Calculated properties

LuSI (Pmmn, no. 59) | hybrid DFT (HSE06) | calculated E_g^dir 3.39 eV
AlTl2Se2Br (Cmme, no. 67) | HSE06+D3 | calculated E_g^dir 2.31 eV | calculated density 6.20 g/cm3
TlOBr (Pmmn, no. 59) | HSE06+D3 | calculated E_g^dir 1.91 eV | calculated density 7.52 g/cm3 | energy relative to competing phases 15 meV atom⁻¹
Ti2HfBa3O9 (Cm, no. 8) | hybrid DFT (HSE06) | calculated E_g^dir 3.87 eV
TcLiO2F4 (P-421m, no. 113) | HSE06+D3 | calculated E_g^dir 4.45 eV | calculated density 3.65 g/cm3 | energy relative to competing phases 43 meV atom⁻¹
BiSbS3 (Pnma, no. 62) | hybrid DFT (HSE06) | calculated E_g^dir 1.92 eV
lithium zinc vanadate (P4122, no. 91) | hybrid DFT (HSE06) | calculated E_g^dir 4.40 eV
RhCe2Na2As3 (P63/mmc, no. 194) | hybrid DFT (HSE06) | calculated E_g^dir 0.76 eV
NbO2Br (Ama2) | hybrid DFT (HSE06) | calculated E_g^dir 2.76 eV
Tl3SbTeSe2 (P212121, no. 19) | HSE06+D3 | calculated E_g^dir 1.40 eV | calculated density 8.13 g/cm3 | energy relative to competing phases 20 meV atom⁻¹
Be2CsF5 (P4132, no. 213) | DFT (r2SCAN) | calculated E_g^dir 8.23 eV
ZrOSe (P213, no. 198) | hybrid DFT (HSE06) | calculated E_g^dir 3.62 eV
GaScS3 (R-3m, no. 166) | HSE06+D3 | calculated E_g^dir 1.95 eV | calculated density 3.35 g/cm3 | energy relative to competing phases 49 meV atom⁻¹
LaNaSiSe4 (I-4, no. 82) | hybrid DFT (HSE06) | calculated E_g^dir 2.14 eV
MoNaSbO6 (Ima2, no. 46) | r2SCAN+U | calculated E_g^dir 3.09 eV
TaRhMg2O6 (R3, no. 146) | DFT (r2SCAN) | calculated E_g^dir 2.63 eV
cadmium aluminum selenide (Fd-3m, no. 227) | hybrid DFT (HSE06) | calculated E_g^dir 2.44 eV; vs measured: CdAl2Se4 (I-4): band gap 3.08 eV (13 K, optical energy gap)
InPbI3 (Cmcm, no. 63) | hybrid DFT (HSE06) | calculated E_g^dir 2.62 eV | calculated density 5.50 g/cm3 | energy relative to competing phases 12 meV atom⁻¹
Ac2O2Te (I4/mmm) | hybrid DFT (HSE06) | calculated E_g^dir 3.07 eV
Pb2RbBr5 (I4/mcm, no. 140) | hybrid DFT (HSE06) | calculated E_g^dir 3.96 eV; vs measured: optical gap 3.51 eV (tetragonal layered, powder, optical absorption spectroscopy)
Ba4NTe2F (P4mm, no. 99) | hybrid DFT (HSE06) | calculated E_g^dir 1.26 eV
Sr3BN3 (P4/mmm, no. 123) | hybrid DFT (HSE06) | calculated E_g^dir 1.34 eV
NaBH4 (P42/nmc) | DFT (r2SCAN) | calculated E_g^dir 6.89 eV
Sn2WO5 (C2/m) | hybrid DFT (HSE06) | calculated E_g^dir 3.54 eV
cubic spinel Zn2GeO4 (Fd-3m) | hybrid DFT (HSE06) | calculated E_g^dir 3.47 eV; vs measured: Zn2GeO4 (R-3): band gap 4.9 eV (300 K)
PdRb2I4 (P4/mmm, no. 123) | hybrid DFT (HSE06) | calculated E_g^dir 2.09 eV
polonium dioxide (Fm-3m, no. 225) | hybrid DFT (HSE06) | calculated E_g^dir 4.19 eV
Pt3B12S8 (R-3m, no. 166) | hybrid DFT (HSE06) | calculated E_g^dir 0.83 eV
PaCsF6 (Cmme, no. 67) | DFT (r2SCAN) | calculated E_g^dir 4.56 eV
AlKS2 (I4/mcm, no. 140) | hybrid DFT (HSE06) | calculated E_g^dir 4.97 eV
3C-aluminum nitride | r2SCAN+rVV10 | calculated E_g^dir 4.84 eV; vs measured: AlN (F-43m): smallest direct gap 5.93 eV (film, spectroscopic ellipsometry)
Rh2CuTlSe4 (R3m, no. 160) | hybrid DFT (HSE06) | calculated E_g^dir 0.89 eV